Simulation summary

1. monoclinic ordered BiSbSe1.5Te1.5 (Cm): DFT-PBE (remark: without LO-TO splitting) ω_max(Γ) 170 cm^-1
2. SC16 gallium arsenide: DFT-r2SCAN (remark: doubtful: it includes the strain energy of another functional's geometry) formation energy -0.3 eV/atom; vs measured: GaAs (F-43m): formation enthalpy = -71 kJ/mol (298 K)
3. trigonal SrGaAl2As (P3m1), substitutional Cd on the Ga site, 1 in 6: DFT-r2SCAN (remark: doubtful: two programs disagree under PBEsol) ⟨d⟩ from the doped site to its 4 NNs 2.607 angstrom
4. rhombohedral CoNiSi4(11-20) (R-3m), 7.5 Å film: DFT (LDA) D(E) averaged from about 0.2 eV below to about 0.2 eV above E_F 0.381 states/eV per atom
5. tetragonal ordered In0.5Al0.5N (I-42d), substitutional Hg on the Al site, 1 in 10: DFT-PBEsol a-axis lattice constant 4.721 angstrom, lattice constant c 9.352 angstrom, ⟨d⟩ from the doped site to its 4 NNs 2.226 angstrom, relative variation of the volume per atom 2.513 %
6. SnGeO4 (Cmmm): PBE+D3(BJ) (remark: doubtful: it includes the strain energy of another functional's geometry) formation energy -1.5 eV/atom
7. triclinic Zn4Hg5S3Te6 (P1): Stillinger-Weber (force field) v_t (polycrystal) 1.723 km s⁻¹, Debye temperature from elastic constants 189.4 K
8. glaserite-type K1.5Na0.5SeO4, substitutional Nb on the Se site, 1 in 6: DFT-PBEsol substitution energy -3.4 eV
9. zinc-blende cadmium telluride, substitutional Mn on the Cd site, 1 in 16: RPBE (remark: doubtful: it includes the strain energy of another functional's geometry) substitution energy 0.4 eV
10. trigonal TaMoS3Se (P3m1), substitutional P on the S site (site 1 of 3), 1 in 12: vdW-DF-cx (remark: doubtful: it includes the strain energy of another functional's geometry) substitution energy 2.3 eV
11. rhombohedral ordered In0.5Ga0.5Se (R3m), 2D slab, 1 layer: r2SCAN+rVV10 (remark: doubtful) EA 4.1 eV
12. monoclinic YBi2SbS6 (Cm), 2D slab, 2 layers: PBE+rVV10L calculated band gap E_g 0.8 eV
13. tetragonal manganese distannide(101) (I4/mcm), 8.2 Å film: DFT-PBEsol surface formation energy 1.0 J m⁻²
14. orthorhombic ordered Mg0.75Zn0.25Te0.875Se0.125 (Imm2): DFT-PBEsol harmonic mean of the directional hole effective masses 0.471 m_e
15. platinum, thin (111)-oriented layer, about 12 Å thick, with Cu for the outermost Pt: DFT-PBEsol D(E) averaged from about 0.2 eV below to about 0.2 eV above E_F 1.144 states/eV per atom
16. Janus PtSSe (P3m1), 2D slab, 5 layers: PBE+D3(BJ) (remark: doubtful) vacuum work function 4.4 eV
17. monoclinic CoPt3Ge2Si2 (Pm), neutral Pt on the Co site, 32-atom cell: DFT-PBEsol average displacement of first-nearest-neighbor atoms away from the defect site 0.077 angstrom, largest host-atom relaxation distance 0.155 angstrom
18. monoclinic ordered Ge0.25Si0.75O2 (C2), substitutional N on the O site (site 2 of 4), 6.25% N: DFT-PBE total magnetic moment per cell 1 μB, largest on-site spin moment 0.564 μB
19. trigonal Cd2SnSe3 (P-3m1), neutral Se on the Sn site, 24-atom cell, from the pure elements: DFT (LDA) (remark: doubtful: it includes the strain energy of another functional's geometry) defect formation energy 1.7 eV
20. orthorhombic cadmium antimonide(001) (Pbca), 8.5 Å film: DFT-PBEsol ionization potential 4.6 eV
21. orthorhombic ordered Sn0.5Si0.25Ge0.25O2 (Pmmm): WC harmonic mean of the directional hole effective masses 1.770 m_e
22. hexagonal RhCo (P-6m2), neutral missing Rh atom, under +2% of biaxial strain in the (0001) plane, 36-atom cell: DFT-PBEsol D(E) averaged from about 0.4 eV below to about 0.4 eV above E_F 1.299 states/eV per atom, degree of spin polarisation around E_F -12.50 %, total magnetic moment per cell 43.08 μB, largest on-site spin moment 1.941 μB
23. Zn2Al3, (010) film, about 14 Å thick ({110} on the underlying cubic axes), with In for the outermost Al: DFT-PBEsol vacuum work function 4.0 eV
24. Ge3Si2C3 (P3m1), (11-20) surface, 8.2 Å film: DFT-PBE surface formation energy 0.7 J m⁻²
25. hexagonal MgZnNF (P-6m2): PBEsol+D3 (remark: doubtful: it includes the strain energy of another functional's geometry) formation energy -1.3 eV/atom
26. tetragonal zirconium silicon sulfide(100) (P4/nmm), 8.8 Å film: DFT (LDA) vacuum work function 4.8 eV
27. tetragonal CoNiCu2 (I-4m2): EAM (force field) B_0 146 GPa
28. trigonal Cd3S2Te (P3m1), neutral O interstitial, under -3% of biaxial strain in the (0001) plane (on the ordered crystal's own axes), 24-atom cell: revTPSS calculated widest gap in the density of states around E_F 0.398 eV, calculated ε(lowest unoccupied) − ε(highest occupied) 0.000 eV
29. TiSiO4 (F-43m), neutral Ti vacancy, 24-atom cell: DFT-r2SCAN total magnetic moment per cell 4 μB, largest on-site spin moment 0.716 μB
30. hexagonal NbMoN2 (P-6m2), neutral missing Nb atom, 48-atom cell, from the pure elements: r2SCAN+D3(BJ) defect formation energy 0.6 eV
31. rock-salt SnSe (Fm-3m), (110) surface, 4.2 Å film: DFT (LDA) calculated direct band gap 1.341 eV; vs measured: bulk SnSe (orthorhombic (GeS-type, Pnma)): smallest direct gap = 1.07 eV (single crystal, 20 K, photoreflectance)
32. orthorhombic HfSn2SiO8 (Pmmm): DFT-PBEsol harmonic mean of the directional hole effective masses 2.007 m_e